Calculated properties

Formula  Space group  System  Method  Remark  Highest-frequency Γ mode without LO–TO splitting [cm⁻¹]  experiment
Sc3SbTe2  Immm  -  PBEsol  without LO-TO splitting  227  -
Ru2NiAl3  P-3m1  +1.5% biaxial strain in the (0001) plane  SevenNet-0 (machine-learned potential)  without LO-TO splitting  279  -
AgAlF6K  C2  -  PBEsol  without LO-TO splitting  602  -
BaNiO3 (barium nickelate)  P63mc  (0001)-plane biaxial strain: +2%, cell clamped out of plane  r2SCAN  doubtful; without LO-TO splitting  636  -
Ta2W3IrAl2  P4mm  -  PBEsol  without LO-TO splitting  348  -
Ni4O8SiSn  F-43m  -  r2SCAN  without LO-TO splitting  769  -
Hg7S5Se2  R3m  -  r2SCAN  without LO-TO splitting  278  -
Ag2GeHgS3Te  Cm  -1.5% (001) biaxial strain  PBEsol  without LO-TO splitting  366  -
CdF6RbY  P312  -  HSE06  without LO-TO splitting  449  -
GeMg4N8Si3  P1  uniaxial ε_[010] = +2.4%, ε⊥ = 0  r2SCAN  without LO-TO splitting  924  -
N6Zn  P21/c  (100)-plane biaxial strain: +1.5%, cell clamped out of plane  r2SCAN+D3(BJ)  doubtful: the differences between the cells may be largely numerical noise or rounding; without LO-TO splitting  2277  -
AsNi2  P4/nmm  -  PBEsol  without LO-TO splitting  286  -
AlIn2N3  Cmc21  -  r2SCAN  without LO-TO splitting  696  -
AlIn2Zr  I4/mmm  -  PBEsol  without LO-TO splitting  275  -
Li5BrI4  I4/mmm  -  r2SCAN  without LO-TO splitting  316  -
SSe3SnV  Cm  keeping the ZrSnSSe3 lattice  r2SCAN+D3(BJ)  doubtful: the cells may differ in a second way, such as a distortion that only some of them made, so their differences needn't come from the stated change; without LO-TO splitting  329  -
As2SSe2  R-3m  +3% (0001) biaxial strain  r2SCAN+D3(BJ)  without LO-TO splitting  254  -
MoPAs  Cmc21  -0.75% biaxial strain in the (001) plane  r2SCAN  without LO-TO splitting  450  -
AlFe2Zr2  Immm  uniaxial [100] strain of -3%  PBEsol  without LO-TO splitting  368  -
defect chalcopyrite cadmium indium telluride  I-4  under 2 GPa pressure  PBEsol  without LO-TO splitting  185  CdIn2Te4 (I-42m) at ambient pressure: highest zone-centre phonon = 169 cm⁻¹ (infrared reflectivity)
AgB  I4/mmm  -  PBEsol  without LO-TO splitting  985  -
Cd3SeTe3Zn  R3m  -  PBEsol  without LO-TO splitting  212  -
Ca4Po3Te  Pm-3m  -  r2SCAN+D3(BJ)-ATM  without LO-TO splitting  165  -
ZrIrGe  P-6m2  -  PBEsol  without LO-TO splitting  242  -